RPBE//r²SCAN+rVV10 predicts that the etch step (*Si)2(*SiF)Si• + Cl2(g) → (*Si)2(*SiF)SiCl + Cl(g) (the dangling bond taking Cl from Cl2) on (2×1)-reconstructed Si(100) carrying one F on every dimer atom (A = 1.18 nm² per surface cell) (remark: not checked against measurements; other bonds change too; the path was followed in a higher electronic state; without the halogen atom's spin-orbit coupling) has a final-state energy before desorption, relative to the separated reactants of -2.58 eV.

transition-state theory on r²SCAN+rVV10 (no better than guessing on published processes) predicts that the initial uptake of dicarbonyl(cyclopentadienyl)(ethyl)ruthenium after the inhibitor bis(dimethylamino)dimethylsilane (100 Pa; a full layer wherever it stays) on bare Ru(0001) versus methylated amorphous SiO$_2$ (SiOCH model) with 2.8 Si-CH$_3$ per nm² and 1.4 OH per nm² (p$_{precursor}$ = 10 Pa) (remark: this method missed its lab check on sticking probabilities; first steps on ideal surfaces, not a film's selectivity; one patch of a glass that a learned potential made; the slab may have a lower form; this approach missed its lab check on selectivity; uptake on Ru(0001) may be too high) has a decadic logarithm of the uptake rate ratio r(Ru(0001))/r(SiOCH) at 150 °C of 12.6, a decadic logarithm of the uptake rate ratio r(Ru(0001))/r(SiOCH) at 250 °C of 9.0 and a decadic logarithm of the uptake rate ratio r(Ru(0001))/r(SiOCH) at 350 °C of 6.7.

RPBE ΔSCF on r²SCAN+rVV10 geometries gives a Cl atom (bonded to 3 Ru of the surface) of reacted SiMe2Cl2 (split into C2H6ClSi (on Ru) and Cl (on Ru)) on bare (0001)-oriented ruthenium surface (at a coverage of 0.99/nm²) (remark: not checked against measurements; other products may be lower) a core-level Cl 2p3/2 binding-energy shift (relative to Cl bonded to Si in gaseous SiMe2Cl2, after adding the adsorbate-free surface's work function) of -1.91 eV.

ωB97M-V//ωB97X-D3(BJ) predicts that gaseous B(SiCl3)Cl2 (name: dichloro(trichlorosilyl)borane) has an energy of the optimised cation relative to the vertically ionised molecule of -0.77 eV and a ΔE for anion relaxation from the neutral equilibrium structure of -0.51 eV.

HSE06 on r²SCAN+rVV10 geometries gives the 180° domain wall on (21-30) in wurtzite InN (an IDB* with a kink every 2½ cells, whose step moves those kinks, at -2% biaxial strain across the polar axis) (remark: not checked against measurements) an E$_{DW}$ of 255.7 mJ/m² and a Peierls energy barrier for one-step translation of the whole domain wall of 172.0 mJ/m².

r²SCAN+rVV10 gives an N atom (bonded to H and 2 C, and to Mg of the surface) of intact adsorbed HNMe2 on clean MgO(100) slab (at a coverage of 0.71/nm²) a bond length d(N-H) of 1.02 angstrom, a bond length d(N-C) of 1.46 angstrom, an adsorbate–substrate bond distance d(N–Mg) of 2.28 angstrom and a height relative to the topmost heavy atom of the surface before adsorption of 2.4 angstrom.

DFT-r2SCAN predicts that CaPtIn [Pnma] (lattice constants ordered as b < a < c) has a cell parameter a of 7.287 angstrom, a lattice constant b of 4.400 angstrom and a c-axis length of 8.379 angstrom. Experiment gives it a = 7.28, b = 4.372, c = 8.356 Å (diffraction, on the paper's own axes).

HSE06 on r²SCAN geometries predicts that an O atom (bonded to 4 In; 3.06 Å from the defect) at an O vacancy (charge +2; the missing O was bonded to 1 In and 2 Ga; nearest metals Ga at 2.0 Å, In at 2.1 Å, Ga at 2.3 Å, Zn at 2.7 Å and In at 3.4 Å) in amorphous In-Ga-Zn oxide (In:Ga:Zn = 3:1:1) (remark: such values missed their lab check; a learned potential made the glass) has an oxygen-17 quadrupolar coupling C_Q of 1.99 MHz.

DFT-r2SCAN predicts that Mo solute atom at the [001] symmetric tilt Σ5 (310) grain boundary in face-centred cubic Rh (Rh substitutional site, 2.9 Å off the boundary plane, 1 solute/0.91 nm²) (remark: this method missed its lab check) has a solute binding energy relative to a substitutional site in bulk Rh, negative if bound of 0.05 eV.

rev-vdW-DF2 predicts that CH$_3$C(CH)(CH$_3$)NH$_2$* → CH$_3$C(C)(CH$_3$)NH$_2$* + H* on Co(0001) (remark: this method missed its lab check) has a reaction barrier measured from the adsorbed reactant of 0.28 eV.

DFT-HSE06 gives scandium-doped wurtzite AlN (25% of cation sites) with dopants filling consecutive basal planes in turn (Al$_{36}$Sc$_{12}$N$_{48}$ cell at its equilibrium lattice parameters) a static relative permittivity ε$_r$ normal to c at constant strain of 9.20 and a κ$_{33}$ (static, fixed strain) of 10.17.

rev-vdW-DF2 gives the reaction Al(Me-amd)(C2H5)* → Al(C2H5)* + Me-amd* on Al-terminated RuAl(100) (Me-amd: N,N'-dimethylacetamidinate) (remark: this method puts whole depositions too far uphill) a reaction energy at infinite separation of the adsorbed species of 0.36 eV.

DFT-HSE06 predicts that oxygen vacancy (V_O) close to the interface between amorphous SiO$_2$ and amorphous InGaZnO$_4$ (model 2) (z = 0.5 Å into a-InGaZnO$_4$ (z = 0 at interface 1), bonding neighbors: 1 In, 1 Si, 1 Zn) (remark: one site in one model) has a net spin moment of the cell at charge 0 of 0.00 μ_B and a minimum cross-vacancy Zn-In distance, q = 0 of 3.29 angstrom.

r²SCAN+rVV10 gives the reaction SiH2(g) + CH3* → CH2(SiH3)* (insertion in a surface bond) at a surface C atom on 4H-SiC(000-1) with all other sites capped by H (H bonded to a neighbouring C, A = 0.98 nm² per cell) (remark: not checked against measurements; a structure isn't fully relaxed) a transition-state energy relative to the separated reactants of 0.21 eV.

ωB97M(2)//PBE0-D3(BJ) gives the gas-phase reaction GeMe2F2 → GeMeF2 + Me a BDE at 298 K of 350.6 kJ mol⁻¹.

DFT-r2SCAN gives N trapped at a vacancy in Cu [Fm-3m] (N next to 5 Cu) a shortest nitrogen-copper distance of 1.89 angstrom and a N–vacancy distance (vacancy on the nearest ideal Cu site) of 1.63 angstrom.

ωB97M-V//ωB97X-D3(BJ) gives the gas-phase dissociation AsEt3 → AsEt2 + C2H5 (remark: not checked against measurements) a dissociation energy at 0 K of 2.63 eV.

DFT-r2SCAN gives an O atom (bonded to 3 In; to 3 In and 1 Zn without the defect; 2.50 Å from the defect) at interstitial H (charge +1; as a hydroxyl; nearest metals Zn at 2.4 Å, Zn at 2.4 Å, In at 2.7 Å, In at 2.8 Å and In at 2.8 Å) in amorphous multicomponent oxide with In, Ga and Zn cations in a mole ratio of 2:1:3 (remark: not checked against measurements; a learned potential made the glass; without the cell's charged background, about 0.2 eV higher per unit of positive charge; with the core hole its sign may differ) an initial-state O 1s core-level shift (CLS) from the mean O binding energy in the defect-free film of -0.20 eV and an O 1s binding energy shift in the initial-state approximation, relative to the same atom without the defect of -0.07 eV.

DFT-PBEsol gives wurtzite AlN with Ca on 16.7% of the cation sites and Ti on 16.7% of the cation sites ((0001) film at +3% biaxial strain, one quasi-random Al32Ca8Ti8N48 cell) (remark: not checked against measurements) a static relative permittivity ε$_r$ normal to c at constant strain of 11.53 and a κ$_{33}$ (static, fixed strain) of 14.52.

RPBE//rev-vdW-DF2 predicts that scission of CH$_2$N* into HCN* and H* on the (011) face of PtSi terminated by Si (axes b < a < c) (remark: not checked against measurements) has a reaction energy at infinite separation of the adsorbed species of 0.12 eV.

DFT-r2SCAN gives Li replacing W in tungsten mononitride [Pm-3m] (remark: not checked against measurements) a heat of solution of lithium (references: bulk Li and bulk W) of 1.56 eV.

harmonic transition-state theory on rev-vdW-DF2 predicts that scission of CH$_3$NCCH$_2$* into CH$_2$CNCH$_2$* and H* on the (011) face of IrSi terminated by Si (axes b < a < c) (remark: this method missed its lab check on barriers) has a log10(k$_1$/s⁻¹), forward step, T = 200 °C of -0.6, a log10(k$_1$/s⁻¹), forward step, T = 300 °C of 1.7, a log10(k$_1$/s⁻¹), forward step, T = 400 °C of 3.3, a log10 of the reverse rate constant in s⁻¹ at 300 °C, per site at unit coverages of 7.3 and a reactive sticking coefficient at 300 °C (log10) of 0.0.

PBE0-D3(BJ) gives gaseous MoCl5(OtBu) a shortest Mo-Cl distance, centre to ligand of 2.292 angstrom, a largest Mo-Cl separation between central Mo and a ligand Cl of 2.327 angstrom, a Mo-O bond distance, center to ligand of 1.775 angstrom, an intrinsic atomic orbital partial charge on the central molybdenum of 1.40 e and a QTAIM atomic charge q(Mo) at the central atom of 2.46 e.

r²SCAN ΔSCF on r²SCAN+rVV10 geometries predicts that a surface O atom (bonded to H and Si, and to Hf of the adsorbate; level with the adsorbate-free surface's top heavy atom) beside the adsorbed product of the step O-Hf(NEt2)3* → O-Hf(NEt2)(NEtCHMe)* + HNEt2 (earlier: Hf(NEt2)4 binds at O-H and loses NEt2 as HNEt2) on hydroxylated α-cristobalite SiO$_2$(101) (single silanols, 4.9 OH/nm²) (at a coverage of 0.61/nm²) (remark: its lab check passed, but had no case like this; the product may have lower forms) has an O 1s core-electron binding energy (CEBE) from the adsorbate-free substrate's vacuum level on a scale anchored to one measured line of 539.65 eV, an O 1s chemical shift referenced to the substrate's own O 1s line of 1.68 eV, an O 1s CLS in the initial-state approximation, relative to the substrate peak of 1.57 eV and a final-state relaxation term in BE(O 1s) − BE(substrate O 1s) of 0.11 eV.